Calculated properties

At the GGA-PBEsol level, RuPt4 in I4/m shows a volume of 14.7 Å³/atom.
According to optPBE-vdW, In6NP4As in P3m1 (remark: without LO-TO splitting) has a top optical phonon of 461 cm-1.
According to optB88-vdW, 3R-NbS2 in R3m (+0.5% biaxial strain in the (0001) plane) has a density of states within about 0.2 eV of the Fermi level of 1.002 states/eV per atom, a mean Fermi velocity of 2.073 10⁵ m/s, an energy relative to the unstrained cell of 0.897 meV/atom and a mean in-plane stress, positive in tension of 1.144 GPa.
At the optB88-vdW level, CuPdScY in Amm2 (remark: doubtful: it includes the strain energy of another functional's geometry) shows an energy of formation of -0.62 eV/atom.
At the HSE06 hybrid DFT level, LiMg₂ in C2/c shows an energy of formation of -0.04 eV/atom.
According to rVV10, SnHfO in P3m1 (remark: without LO-TO splitting) has a top optical phonon of 380 cm-1.
According to HSE06 hybrid DFT, InAlAg₂ in R3m has a calculated band gap of 0.00 eV.
According to HSE06 hybrid DFT, SnGaRh₆Ca₂Ge₂ in P6̄m2 has a volume of 17.8 Å³/atom.
According to r2SCAN meta-GGA, Co₂NiSi₃ in P4/mmm (using the RuCo₂Si₃ cell parameters) has a density of states within about 0.2 eV of the Fermi level of 0.635 states/eV per atom.
According to HSE06 hybrid DFT, layered MoLiO₂ in R3̄m (at 2 gigapascals) has a calculated band gap of 0.00 eV.
At the GGA-PBEsol level, Mg₂Si₂PSbAs₂ in C2 (under biaxial strain of +1.5% in the (001) plane) (remark: doubtful) shows a mean electronic relative permittivity of 11.06 and a long-wavelength refractive index (mean over directions) of 3.326.
At the GGA-PBEsol level, CuLi₂RbS₂ in I4/mmm shows an elastic constant C44 of -2.61 GPa.
At the MACE-MPA-0 (machine-learned potential) level, SnNi₂MnSc₂ in P3̄m1 shows an energy of formation of -0.39 eV/atom.
According to r2SCAN meta-GGA, BaSrCa2Zn2Te6 in Amm2 has a mean electron mass of 0.37 m_e.
According to optB88-vdW, Ti₂ScB₆ in P6/mmm has a density of states within about 0.2 eV of the Fermi level of 0.200 states/eV per atom.
According to GGA-PBEsol, Ni8AgAu in P2/m has a volume of 11.9 Å³/atom.
At the Stillinger-Weber (force field) level, Hg₅CdSe₂Te₄ in Cm (at 2 gigapascals) (remark: without LO-TO splitting) shows a top optical phonon of 236 cm-1.
According to HSE06 hybrid DFT, CaGeP₂O₈ in C2/m (using the CaSnP₂O₈ cell parameters) has a mean distance to the nearest neighbour of 1.632 Å and a mean distance from the Ge site to its 6 nearest neighbours of 1.906 Å.
At the HSE06 hybrid DFT level, Mg3ZnTe4 in P-43m shows a calculated band gap of 2.76 eV.
At the GGA-PBEsol level, Al₂Ga₂AsSb₃ in R3m shows a bulk modulus of 55 GPa.
According to mBEEF, HgNa₂Rb₂As₂ in R3̄m (remark: doubtful) has a hole mass (harmonic mean over directions) of 1.212 m_e.
At the r2SCAN meta-GGA level, TiGeO₄ in I4̄m2 (under biaxial strain of -2% in the (001) plane) shows a volume of 10.9 Å³/atom.
At the r2SCAN meta-GGA level, Sc₃LuO₆ in R3̄ (remark: doubtful) shows a hole mass (harmonic mean over directions) of 1.301 m_e.
According to MACE-MPA-0 (machine-learned potential), Co₆TiTa in P4/mmm has a bulk modulus of 211 GPa.
At the r2SCAN meta-GGA level, Li2UO4 in I4/mmm shows a volume of 13.9 Å³/atom. In the lab, Li2UO4 (Pnma) shows a volume of 11.73 Å³/atom (diffraction).
According to GGA-PBEsol, YLuMg in I4mm (using the MgLaY cell parameters) has a resistivity times mean free path, ρλ (along c) of 17.62 10⁻¹⁶ Ω m².
At the r2SCAN meta-GGA level, SiO₂ in Pna2₁ (remark: without LO-TO splitting) shows a top optical phonon of 1202 cm-1. Experiment gives SiO2 (P42/mnm) a highest zone-centre phonon of 966.2 cm⁻¹ (Raman).
According to HSE06 hybrid DFT, KBiTi2O6 in P4mm (remark: doubtful: it relaxed to a cell whose proportions differ from the given one's by over 8%) has a calculated smallest direct gap of 4.293 eV. In the lab, K0.5Bi0.5TiO3 (alloy, P4mm) shows an optical gap of 3.01 eV (ceramic, direct, UV-visible).
According to HSE06 hybrid DFT, Ti₄W in C2/m has an elastic Debye temperature of 370.2 K.
At the DFT-LDA level, NiRuMo₂ in Cmmm (remark: doubtful: it includes the strain energy of another functional's geometry) shows an energy relative to the P4/mmm structure of 53.09 meV/atom.
According to GGA-PBEsol, Ca2CuZn6 in P-3m1 (remark: doubtful) has a density of states within about 0.2 eV of the Fermi level of 0.410 states/eV per atom.
At the GGA-PBEsol level, Cd3ZnTe4 in P3m1 shows an elastic Debye temperature of 169.0 K.